[RPBE] BeTe (Fm-3m, #225): computed Eg = 0.00 eV; vs observed: BeTe (zinc blende, F-43m): band gap 2.8 eV (300 K, indirect, optical reflection)
[DFT-PBEsol] CuAu-ordered AsGa2P (P-4m2, #115): cell volume per atom = 21.3 Å^3/atom
[DFT-PBE] CdHgTe2 (P4/mmm): DOS near EF (about ±0.2 eV) = 0.451 states/eV per atom, average Fermi velocity = 7.133 10⁵ m/s
[PET-MAD-S 1.6 (machine-learned potential)] BiLiTe2 (R3m, #160): C11 = 24.99 GPa, C12 = 30.67 GPa, C13 = 14.41 GPa, C33 = 19.37 GPa, C44 = 7.15 GPa
[GW (G₀W₀@PBE)] CaO3Ti (R3m, #160): computed lowest direct bandgap = 4.717 eV; vs observed: CaO3Ti (orthorhombic perovskite, Pnma): smallest direct gap 3.5 eV (Gamma-Gamma, approximate)
[DFT-HSE06] Sc2Ge2Te5 (P-3m1), +0.8% biaxial strain in the (10-10) plane: computed Eg = 1.03 eV
[PBE+D3] gamma-N4Si3, at 4 GPa: cell volume per atom = 8.3 Å^3/atom; vs observed: N4Si3 (P63/m) at ambient pressure: volume 10.39 Å³/atom (150 K, diffraction)
[AM05] CCd2Na4S2 (P4/mmm, #123): DOS near EF (about ±0.2 eV) = 0.399 states/eV per atom